DFT results

| crystal | symmetry | system | functional | remark | result | observed |
|---|---|---|---|---|---|---|
| InAlPSb | P3m1, #156 | -3% (11-20) biaxial strain | rev-vdW-DF2 | - | DOS within ~0.2 eV of EF 0.110 states/eV per atom; energy difference ΔE with respect to the unstrained lattice 14.37 meV per atom; average in-plane stress (tensile positive) -2.679 GPa | - |
| In2SeS | R3m, #160 | - | SevenNet-l3i5+D3(BJ) (machine-learned potential) | - | Voigt–Reuss–Hill shear modulus 13.04 GPa; VRH Young's modulus 34.64 GPa; C11 68.84 GPa; C12 35.53 GPa; C13 15.81 GPa; C33 45.09 GPa | - |
| HfZr3Se8 | P-3m1, #164 | +0.5% (0001) biaxial strain | PBE+D3(BJ) | - | unit-cell edge length a 7.506 Å; cell parameter along the c axis 6.034 Å; density 6.114 g/cm^3; mean nearest-neighbour (NN) spacing 2.678 Å; distance from hafnium to the closest atom in its first coordination shell 2.671 Å; longest center-to-vertex distance in the Hf coordination polyhedron 2.671 Å | - |
| K2SbNbO6 | Pmm2, #25 | -2% (100) biaxial strain | RPBE | - | calculated bandgap 1.1 eV | - |
| Ag2Te | F-43m, #216 | P = 2 GPa | r2SCAN | - | calculated bandgap 0.0 eV | Ag2Te (P21/c) at ambient pressure: band gap 0.02 eV |
| Ti2GaAl | Cmmm, #65 | +0.75% [010] uniaxial strain | PBE | - | atomic volume 16 Å³ per atom | - |
| CdHgZnSe3 | C2221, #20 | - | Stillinger-Weber (force field) | - | bulk modulus B0 57 GPa | - |
| CaTl2Sn | P4/mmm, #123 | - | PET-OMAD-S (machine-learned potential) | - | lowest optical phonon frequency at Γ (imaginary shown as negative) 50.47 cm⁻¹ | - |
| hexagonal Li3P | P63/mmc, #194 | +3% biaxial strain parallel to (0001), zero out-of-plane strain | PBEsol | without LO-TO splitting | highest optical phonon frequency at Γ 484 cm⁻¹ | - |
| 2H β-GaSe | - | - | r²SCAN+D3(BJ) | - | atomic volume 25 Å³ per atom | volume 24.24 Å³/atom (diffraction) |
| CdO | P4/nmm, #129 | - | rVV10 | doubtful | DOS within ~0.2 eV of EF 0.143 states/eV per atom | - |
| CsScSeTe | Fmmm, #69 | - | PET-OMAD-S (machine-learned potential) | - | E_f -1.3 eV atom⁻¹ | - |
| Pd | - | P = 1.5 GPa | PET-OMat-S (machine-learned potential) | - | atomic volume 15 Å³ per atom | Pd (Fm-3m) at ambient pressure: volume 14.71 Å³/atom (diffraction) |
| Cu2InAlO4 | P-6m2, #187 | +2% [0001] uniaxial strain | PBEsol | - | atomic volume 12 Å³ per atom | - |
| TiIn3O6 | R3 | - | vdW-DF-cx | - | E_f -2.0 eV atom⁻¹ | - |
| NaLaTi2O6 | Imm2, #44 | - | MACE-MPA-0 (machine-learned potential) | - | lowest optical phonon frequency at Γ (imaginary shown as negative) -99.38 cm⁻¹ | - |
| HfTi3Si4 | Pm, #6 | -3% (001) biaxial strain | PET-MAD-S 1.6 (machine-learned potential) | - | energy difference ΔE with respect to the unstrained lattice 25.80 meV per atom; average in-plane stress (tensile positive) -9.341 GPa | - |
| Si3C2Sn | P3m1, #156 | +2.4% (0001) biaxial strain | PET-OMat-S (machine-learned potential) | - | atomic volume 17 Å³ per atom | - |
| Nb3S5Te | - | 2D form | PBE | - | DOS within ~0.2 eV of EF 0.920 states/eV per atom | - |
| In2AlN2Sb | P3m1, #156 | - | PBEsol | - | atomic volume 18 Å³ per atom | - |
| SbNbN2Cl2 | R3m, #160 | - | PBE+D3(BJ) | - | atomic volume 17 Å³ per atom | - |
| ZrTi5C2N2 | C2, #5 | - | vdW-DF2 | - | calculated bandgap 0.0 eV | - |
| Ga2NAs | P3m1, #156 | - | PBEsol | doubtful: it includes the strain energy of another functional's geometry | E_f -0.1 eV atom⁻¹ | - |
| K3NiF5 | P4/mbm, #127 | - | PBE+U | - | E_f -2.6 eV atom⁻¹ | - |
| MnFePdNi | P4mm | - | revTPSS | - | DOS within ~0.2 eV of EF 0.635 states/eV per atom; average vF 3.842 10⁵ m/s; degree of spin polarisation around EF -52.97 %; largest single-site spin moment (m_max) 3.617 Bohr magnetons | - |
| Cu2InGaO4 | P-3m1, #164 | P = 3 GPa | PBEsol | - | calculated bandgap 0.5 eV | - |
| FePI | Pmn21, #31 | +1% [010] uniaxial strain | revPBE | - | lowest optical phonon frequency at Γ (imaginary shown as negative) 95.73 cm⁻¹ | - |
| Na3LiFeO3 | Cc, #9 | - | PBE+U | - | atomic volume 14 Å³ per atom | - |
| Hf4ZrSe10 | - | 2D form, both in-plane lattice constants changed by +1.2% | r2SCAN | - | IP 6.1 eV | - |
| bcc Ti | - | - | LDA (VWN) | - | DOS at the Fermi level 2.039 states/eV per atom; average vF 3.161 10⁵ m/s | - |
| AgMgAuSn | F-43m | at 1.5 GPa | rev-vdW-DF2 | - | DOS within ~0.2 eV of EF 0.316 states/eV per atom; average vF 8.917 10⁵ m/s | - |
| MnTaP2 | P-3m1 | on the lattice of MnVP2 | PW91 | - | magnetic moment 0.4 μB/atom | - |